{"formula": "Co13Ga3", "sg": "Amm2", "xc": "r2SCAN meta-GGA", "bulk modulus B [GPa]": 185}
{"formula": "ScInSn", "sg": "I41/amd, #141", "xc": "r2SCAN meta-GGA", "volume [Å³/atom]": 23}
{"formula": "GdZn", "sg": "Pm-3m, #221", "xc": "r2SCAN meta-GGA", "maximum atomic magnetic moment μ_max [Bohr magnetons]": 7.29, "magnetization [T]": 1.96, "absolute value of the spin polarization at E_F [%]": 12, "E(lowest non-FM order) − E(FM) [meV per magnetic atom]": 34, "measured": "saturation moment per atom = 3.68 μB (CsCl-type cubic, 5 K, SQUID magnetometry)"}
{"formula": "Cu3Au-type MnNi3", "xc": "r2SCAN meta-GGA", "maximum atomic magnetic moment μ_max [Bohr magnetons]": 3.54, "magnetization [T]": 1.45, "absolute value of the spin polarization at E_F [%]": 30, "E(lowest non-FM order) − E(FM) [meV per magnetic atom]": 92, "measured": "ordered moment = 3.15 μB (for Mn, atomically ordered alloy, approximate value), saturation magnetisation = 1.09 T (Cu3Au(L1_2) type, ordered, extrapolated to 0 K, highest reported value)"}